Simulation summary

Q: What does PET-OMat-S (machine-learned potential) give for KPN2 [Fd-3m] (on the lattice of RbPN2) (remark: without LO-TO splitting)?
A: The highest Γ-point phonon frequency is 1213 cm-1.

Q: What does DFT (PBEsol) give for YLuPBiO8 [I-4m2] (remark: doubtful)?
A: The hole eff. mass (directional harmonic avg.) is 6.116 m₀.

Task: estimate the rVV10 result for GeSc4STe6 [P-3m1].
Answer: formation energy -1.06 eV atom⁻¹

Q: What does HSE06 hybrid DFT give for Ni3PdIn8 [Pm-3m]?
A: The frequency of the lowest Γ-point optical mode (negative values denote imaginary frequencies) is 73.74 cm-1.

Q: What does HSE06 hybrid DFT give for Ta4Pd5Pt [Cmmm]?
A: The frequency of the lowest Γ-point optical mode (negative values denote imaginary frequencies) is 78.45 cm-1.

Q: What does SevenNet-l3i5 (machine-learned potential) give for SrMgZn2 [R3m]?
A: The G_VRH is 13.71 GPa, the polycrystalline Young's modulus (Hill) is 35.76 GPa, the elastic constant C11 is 67.92 GPa, the elastic constant C12 is 31.26 GPa, the elastic constant C13 is 18.00 GPa and the elastic constant C33 is 31.27 GPa.

Q: What does PET-OMat-S (machine-learned potential) give for kesterite CdAg2SnS4?
A: The G_VRH is 14.76 GPa, the polycrystalline Young's modulus (Hill) is 40.32 GPa, the elastic constant C11 is 62.04 GPa, the elastic constant C12 is 45.01 GPa, the elastic constant C13 is 43.95 GPa and the elastic constant C33 is 60.30 GPa.

Task: estimate the DFT (PBEsol) result for BaPtCd [Cmcm].
Answer: average volume per atom 27.4 Å^3/atom

Task: estimate the DFT (PBEsol) result for CaAuLi [Imm2] (at 6 GPa).
Answer: calculated band gap 0.00 eV
Experimentally, CaAuLi (Pnma) at ambient pressure has a band gap of 0 eV (metallic, no gap).

Task: estimate the DFT (PBEsol) result for gray As.
Answer: mass per unit volume 5.953 g/cm^3, average nearest-neighbor distance 2.538 Å, a 3.788 Å, unit-cell parameter c 10.09 Å and average of the 6 shortest interatomic distances from the As site 2.777 Å
In the lab, it shows a density of 5.778 g/cm³ (grey α, 298 K) and a = 3.76, c = 10.555 Å (powder, 298 K).

Q: What does DFT-LDA give for PtGeSe2Te2 [P-1] (remark: doubtful: it includes the strain energy of another functional's geometry)?
A: The formation energy referenced to the P21/m phases of PtSeTe and GeSeTe is -23.15 meV/atom.

Q: What does HSE06 hybrid DFT give for Rh6Cu3SnSi2 [Immm]?
A: The formation energy is -0.65 eV atom⁻¹.

Task: estimate the HISS result for B3AlSb4 [Pm].
Answer: average volume per atom 20.3 Å^3/atom

Task: estimate the r2SCAN meta-GGA result for BaCu2HfTe4 [I222].
Answer: hole eff. mass (directional harmonic avg.) 0.550 m₀

Task: estimate the r2SCAN meta-GGA result for Zr2Al [I4/mcm].
Answer: formation energy -0.37 eV atom⁻¹

Q: What does DFT (PBEsol) give for Au2SbCuIn2 [P-4m2]?
A: The DOS within ~0.2 eV of E_F is 0.322 states/eV per atom.